As15Ba7CsGeNi9Ru3Zn4 (Pmm2)
functional: r²SCAN
atomic volume: 21.5 Å³/atom

AlF6RbZn (Pnma)
functional: r2SCAN+rVV10
atomic volume: 13.2 Å³/atom

Bi8Ge6O25 (P1)
functional: HSEsol
atomic volume: 15.0 Å³/atom

Ge (P4_2/ncm)
functional: r2SCAN+rVV10
atomic volume: 23.2 Å³/atom
experimental value: Ge (Fd-3m): volume 22.63 Å³/atom (298 K, diffraction)

La24V7BO48 (Pm)
functional: HSE
atomic volume: 15.8 Å³/atom

C16RuSi15 (P3m1)
functional: r2SCANh
atomic volume: 10.4 Å³/atom

Cd2HfO4 (Pbam)
functional: HSE
atomic volume: 13.0 Å³/atom

T′-La2O4Pd (I4/mmm)
functional: r²SCAN
atomic volume: 14.9 Å³/atom
experimental value: volume 14.82 Å³/atom (diffraction)

AlBaO5SrY (Ima2)
functional: PBE0
atomic volume: 14.1 Å³/atom

AlBe2CN (P6_3cm)
functional: r²SCAN
atomic volume: 8.2 Å³/atom

KLiNb2O4 (R-3m)
functional: r²SCAN
atomic volume: 11.1 Å³/atom

inverse spinel Mg2O4Ti (Imma)
functional: r²SCAN
atomic volume: 10.7 Å³/atom

AlCsTa4Te4 (P4/m)
functional: r2SCAN+rVV10
atomic volume: 29.8 Å³/atom

SiZr (Cmmm)
functional: r²SCAN
atomic volume: 18.0 Å³/atom
experimental value: SiZr (Cmcm): volume 17.49 Å³/atom (diffraction)

BNOSr (P2_1/c)
functional: r²SCAN
atomic volume: 12.8 Å³/atom
experimental value: volume 12.76 Å³/atom (diffraction)

AuCu17Ga9In9O36 (P3m1)
functional: r2SCANh
atomic volume: 12.2 Å³/atom